DFT results

[DFT-HSE06] RhSb2 (space group P21/c), -2.4% uniaxial strain along [100]: calculated band gap = 0.16 eV
[HSE06+D3] C4H20Cl6Ir2O6 (space group P-1), uniaxial [100] strain of +3%, laterally clamped: calculated band gap = 3.75 eV
[AK13] AsOF (space group P21), biaxial ε_∥ = +1%, (010) plane: calculated band gap = 4.89 eV
[DFT-r2SCAN] Pb3Be3S2Se4 (space group Cm), +1.5% uniaxial strain along [010]: calculated band gap = 1.31 eV
[WC] SrPtP6 (space group C2/m): calculated band gap = 0.19 eV
[evGW0@r2SCAN] Cs6H4ClF (space group C2/m): calculated band gap = 5.49 eV
[DFT-HSE06] Ag3TeO3F3 (space group R3) (remark: doubtful: it relaxed to a cell whose proportions differ from the given one's by over 8%): calculated band gap = 1.89 eV
[GW (G0W0@HSE06)] CAl4Cl6O (space group R3m), at 1 GPa: calculated band gap = 4.63 eV
[DFT (LDA)] Mg2PbHg9S6Te6 (space group Cm): calculated band gap = 0.00 eV
[DFT-PBEsol] MgCd2Zn2O5 (space group P1) (remark: doubtful: it relaxed to a cell whose proportions differ from the given one's by over 8%): calculated band gap = 0.42 eV
[DFT-PBEsol] Mn5Al2C3 (space group R-3m): calculated band gap = 0.00 eV
[HISS] MgCd4S4Te (space group R3m), uniaxially strained by +1.2% along [0001]: calculated band gap = 1.12 eV
[vdW-DF3-opt1] NaHg2GaO4 (space group I-42m) (remark: doubtful: the gap is so narrow that the bands may be crossed or inverted): calculated band gap = 0.07 eV
[DFT-HSE06] MgMoN2 (space group P63/mmc), [11-20]–[0001] shear strain: +4.5%: calculated band gap = 1.20 eV
[HSE06+D3] GeCl3F3Si (space group C2/m): calculated band gap = 6.41 eV
[r2SCAN+rVV10] Ru3Te4 (space group R-3m), with the lattice vectors of Pt3Te4: calculated band gap = 0.00 eV
[DFT-HSE06] CdTiO3 (space group I4/mcm): calculated band gap = 3.23 eV; vs lab value: CdTiO3 (phase not stated): band gap = 2.8 eV
[HSE06@PBE] AlBN2 (space group P-4m2), +3% (110) biaxial strain, out-of-plane dimension fixed: calculated band gap = 3.80 eV
[WC] Pd3Cu2 (space group R-3m): calculated band gap = 0.00 eV
[DFT-HSE06] monoclinic Cu2SiS3 (space group Cc), +1.8% shear strain between [100] and [010]: calculated band gap = 2.51 eV; vs lab value: unstrained Cu2SiS3 (Cc): band gap = 2.56 eV (powder)
[DFT-HSE06] Zr6MoCu (space group Pmmm): calculated band gap = 0.00 eV
[revM11] C7BrF4N (space group Pna21), at p = 1 GPa: calculated band gap = 9.31 eV
[CAM-B3LYP] Ga5AlB2N8 (space group P3m1), at 12 GPa: calculated band gap = 7.56 eV
[DFT-HSE06] SrSc2TiO6 (space group P4/mmm), on the lattice of SrSc2HfO6: calculated band gap = 0.91 eV
[LAK] Zn3As2 (space group R-3c): calculated band gap = 0.00 eV; vs lab value: Zn3As2 (phase not stated): band gap = 0.9 eV
[r2SCANh] C6H6S6 (space group P21/c), +2.4% uniaxial strain along [010], other dimensions held (remark: doubtful: a control may not isolate what it is meant to, or may not be quite as described): calculated band gap = 3.39 eV
[DFT-PBEsol] NbCu2Al6 (space group Fmmm): calculated band gap = 0.00 eV
[PBEsol+SOC] gray tin (tin): calculated band gap = 0.00 eV; vs lab value: band gap = 0 eV (at an unstated temperature)
[PBEsol+DMFT] Cr3Os (space group Pm-3n): calculated band gap = 0.00 eV; vs lab value: band gap = 0 eV (A15, a metal, no gap)
[DFT (LDA)] Zr2Al3 (space group Fdd2), -1% biaxial strain in the (001) plane: calculated band gap = 0.00 eV
[DFT-HSE06] Ru3Si2B2 (space group Cmmm): calculated band gap = 0.00 eV
[LC-ωPBE] YWN3 (space group C2/m): calculated band gap = 6.57 eV